Q: What does PBEsol give for Zn2Be2NaP3 (space group R-3m, no. 166) (R-3m order with 100% unlike pairs)?
A: The mean atomic volume is 16 A^3/atom.

Q: What does PBEsol give for CuSi2 (space group Fm-3m, no. 225)?
A: The mean atomic volume is 15 A^3/atom.

Q: What does PET-OMat-S (machine-learned potential) give for scheelite-type barium tungstate (-1.5% biaxial strain in the (001) plane)?
A: The mean atomic volume is 17 A^3/atom.

Task: estimate the HSE06 result for Mg2GeSe4 (space group Fd-3m, no. 227) (+1.5% biaxial strain in the (001) plane).
Answer: mean atomic volume 23 A^3/atom

Experimentally, C22H8S6 (P-1) at ambient pressure has a volume of 12.17 Å³/atom (298 K, diffraction).
Q: What does HSE06+D3 give for C22H8S6 (space group P-1) (at 1 GPa) (remark: doubtful: the cell isn't fully relaxed)?
A: The mean atomic volume is 12 A^3/atom.

Q: What does PET-MAD-S 1.6 (machine-learned potential) give for InRuNbSc (space group P4mm, no. 99)?
A: The mean atomic volume is 19 A^3/atom.

Task: estimate the HSE06 result for Ru2As2TeSe (space group P-1, no. 2) (at 4 GPa).
Answer: mean atomic volume 18 A^3/atom

Task: estimate the r2SCAN result for PbCaBa (space group Pnma, no. 62) (-1.5% biaxial strain in the (100) plane).
Answer: mean atomic volume 38 A^3/atom

Q: What does r²SCAN+SOC give for AlHg4Hf5 (space group P4/mmm, no. 123)?
A: The mean atomic volume is 20 A^3/atom.

In the lab, PbTe (Fm-3m) shows a volume of 33.36 Å³/atom (120 K, diffraction).
Q: What does OFR2 give for CsCl-type lead telluride?
A: The mean atomic volume is 30 A^3/atom.

Task: estimate the PBEsol result for Al3PtNi2 (space group Cmmm, no. 65).
Answer: mean atomic volume 13 A^3/atom

Task: estimate the r²SCAN+rVV10 result for Ge5Te6 (space group R-3m, no. 166) (+1% biaxial strain in the (0001) plane).
Answer: mean atomic volume 27 A^3/atom

Q: What does LDA give for TiNb2NiCu6 (space group P4mm)?
A: The mean atomic volume is 13 A^3/atom.

Task: estimate the OFR2 result for YCo2Si2 (space group I4/mmm) (at 5 GPa).
Answer: mean atomic volume 14 A^3/atom

Q: What does r²SCAN+rVV10 give for alpha-nickel molybdate?
A: The mean atomic volume is 12 A^3/atom.

Task: estimate the PBEsol result for AlRu3Ni4 (space group Pmmm, no. 47) (-0.75% biaxial strain in the (001) plane).
Answer: mean atomic volume 12 A^3/atom

Task: estimate the PBEsol result for CrLiCs2H6 (space group P-3m1, no. 164).
Answer: mean atomic volume 16 A^3/atom

Q: What does MACE-MPA-0 (machine-learned potential) give for Sr5N2Se2 (space group C2/m, no. 12) (+3% biaxial strain in the (001) plane)?
A: The mean atomic volume is 28 A^3/atom.

Q: What does PET-OMat-S (machine-learned potential) give for VZr8 (space group I4/mmm, no. 139) (+3% biaxial strain in the (001) plane)?
A: The mean atomic volume is 23 A^3/atom.

Q: What does r2SCAN give for Ni5CrC2N2 (space group Cm, no. 8) (at 6 GPa)?
A: The mean atomic volume is 9 A^3/atom.

Q: What does PET-OMat-S (machine-learned potential) give for Al12MoNb2 (space group Cm, no. 8) (-0.5% uniaxial strain along [010])?
A: The mean atomic volume is 17 A^3/atom.

Task: estimate the Stillinger-Weber (force field) result for HgZn4S4Te (space group Cm, no. 8).
Answer: mean atomic volume 22 A^3/atom

Q: What does MACE-MPA-0 (machine-learned potential) give for AlGaNi2Sr (space group I-4m2, no. 119)?
A: The mean atomic volume is 18 A^3/atom.

Q: What does r2SCAN give for Cu6AgNi (space group Pmm2, no. 25) (+2% biaxial strain in the (010) plane)?
A: The mean atomic volume is 12 A^3/atom.